MACE-MPA-0 (machine-learned potential) gives ordered Ge0.5Si0.5O2 (P312, No. 149) an energy relative to the P63 order of -2.337 meV/atom.

PBEsol gives Cd2Sb2O7 (cadmium pyroantimonate) (C2/m, No. 12) a volume of 16.1 Å³ per atom.

PBE+D3(BJ) gives In6Ga2Se5S3 (P3m1) (+3% uniaxial strain along [1-100]) a lattice constant a of 3.989 Å, a lattice constant c of 32.20 Å, a density of 5.031 g/cm³, a mean distance to the nearest neighbour of 2.574 Å, a shortest distance from Ga to its first shell of neighbours of 2.524 Å and a longest distance from Ga to its first shell of neighbours of 2.632 Å.

PBE predicts that Sc2ZnO4 (R3m, No. 160) has a lattice constant a of 3.400 Å, a lattice constant c of 26.46 Å, a density of 4.125 g/cm³ and a mean distance to the nearest neighbour of 2.036 Å.

WC gives a free-standing 2D crystal of CdI2 (cadmium diiodide) a computed band gap of 2.44 eV.

HSE06@PBE predicts that BaAl2HfO6 (R32) (at 6 GPa) has a computed band gap of 5.04 eV.

LDA gives FeCo3 (Pm-3m, No. 221) a volume of 10.2 Å³ per atom.

PBEsol predicts that K2CoTiO4 (Pmm2) (remark: doubtful) has a density of states within about 0.2 eV of the Fermi level of 0.207 states/eV per atom, a spin polarisation near the Fermi level of -8.57 % and a largest spin moment on one atom of 0.276 μB.

LDA predicts that ordered GeS0.5Se0.5 (Pmn21, No. 31) ((010)-plane biaxial strain: +1.2%) has an energy relative to the unstrained cell of 1.758 meV/atom and a mean in-plane stress, positive in tension of 1.331 GPa.

MACE-MPA-0 (machine-learned potential) gives Sc2PbZrO6 (Pmn21, No. 31) (+3% [100] uniaxial strain) an energy relative to the unstrained cell of 5.228 meV/atom and a uniaxial stress, positive in tension of 4.220 GPa.

LDA gives Hf3VCN3 (Amm2, No. 38) ([010], [001] shear strain component = +4.5%) (remark: doubtful) an energy relative to the unstrained cell of 10.39 meV/atom and a shear stress of 6.923 GPa.

PET-OMAD-S (machine-learned potential) gives Li2PtIn (F-43m, No. 216) a volume of 15.6 Å³ per atom.

PET-MAD-S 1.6 (machine-learned potential) predicts that MoTiN2 (P-6m2) has a lowest optical phonon at the zone centre (negative if imaginary) of 193.8 cm⁻¹.

Experimentally, unstrained La2O3 (P-3m1) has a band gap of 6.0 eV (indirect, approximate). PBEsol predicts that hexagonal lanthanum sesquioxide (P-3m1, No. 164) ((0001)-plane biaxial strain: -2%) has a computed band gap of 3.74 eV.

LAK gives K3NaCrCl6 (R-3m, No. 166) (at a pressure of 2 GPa) a density of states within about 0.4 eV of the Fermi level of 0.233 states/eV per atom, a spin polarisation near the Fermi level of 100 % and a largest spin moment on one atom of 3.754 μB.

PBE predicts that CuPtMn2 (F-43m, No. 216) (remark: not the ground state) has a mean Fermi velocity of 2.364 10⁵ m/s and a largest spin moment on one atom of 3.473 μB.

PBE predicts that cubic barium metatitanate (starting from the Pm-3m structure) has an energy relative to the P4mm structure of 11.62 meV/atom.

PBE predicts that a free-standing 2D crystal of ScSbSeTe2 (uniaxial ε = -1% along the shortest lattice translation) (remark: doubtful: the k-points may have missed a band edge, or a crossing of bands) has an ionization potential of 5.76 eV.

TPSS gives Mg2AsBr (R-3m, No. 166) ((10-10)-plane biaxial strain: +0.5%) a computed smallest direct gap of 0.920 eV.

PBE predicts that Si4GeC3 (P-43m, No. 215) (+2% axial strain along [111] at fixed cross-section) has a mean distance to the nearest neighbour of 2.011 Å, a shortest distance from Ge to its first shell of neighbours of 2.225 Å and a longest distance from Ge to its first shell of neighbours of 2.237 Å.

PBEsol gives MnTi2HfO6 (R3, No. 146) (remark: doubtful) a density of states within about 0.2 eV of the Fermi level of 0.273 states/eV per atom, a spin polarisation near the Fermi level of -94.79 % and a largest spin moment on one atom of 4.089 μB.

PBE+rVV10L gives a free-standing 2D crystal of GeBiSbTe4 a computed band gap of 0.84 eV.

PBE predicts that Ta3Nb3Si2 (R32) has a density of states within about 0.2 eV of the Fermi level of 1.190 states/eV per atom.

SevenNet-l3i5 (machine-learned potential) gives PtCdPb (P-42m, No. 111) a bulk modulus of 65 GPa.

rev-vdW-DF2 gives W2Sn2S7Se (Cm) a density of states within about 0.4 eV of the Fermi level of 0.350 states/eV per atom.

PBEsol predicts that ordered Ta1.5Nb0.5O5 (Pm, No. 6) ((001)-plane biaxial strain: -2.4%) has a lattice constant a of 6.631 Å, a lattice constant b of 3.769 Å, a lattice constant c of 7.741 Å, a density of 6.990 g/cm³, a mean distance to the nearest neighbour of 1.904 Å and a shortest distance from O to its first shell of neighbours of 1.848 Å.

In experiments on Ag2O (Pn-3m), the volume is 17.50 Å³/atom (diffraction). vdW-DF gives cubic disilver oxide (Pn-3m, No. 224) a volume of 20.0 Å³ per atom.

In the lab, unstrained CsI (CsCl type, Pm-3m) shows an electronic permittivity of 3 (infrared reflectivity oscillator fit). In the lab, unstrained CsI (Pm-3m) shows a refractive index of 1.74 (mid-IR optics). PBE+D3(BJ) gives CsI (caesium iodide) (Pm-3m, No. 221) (lattice parameters set to CsBr values) a mean electronic relative permittivity of 3.656, a long-wavelength refractive index (mean over directions) of 1.912 and a birefringence (extraordinary less ordinary index) of 0.000.

TPSS gives CO2 (carbon dioxide) (Fd-3m, No. 227) a computed smallest direct gap of 3.970 eV.

MACE-MPA-0 (machine-learned potential) gives half-Heusler DyPtBi ((001)-plane biaxial strain: +1.2%) an energy relative to the unstrained cell of 3.586 meV/atom and a mean in-plane stress, positive in tension of 1.864 GPa.

PBEsol gives Na2Ni2CS (P4mm, No. 99) ((001)-plane biaxial strain: -2%) a strain normal to the (001) plane of 2.436 %.

PBEsol predicts that CdHg5Te6 (P1, No. 1) has a volume of 30.0 Å³ per atom.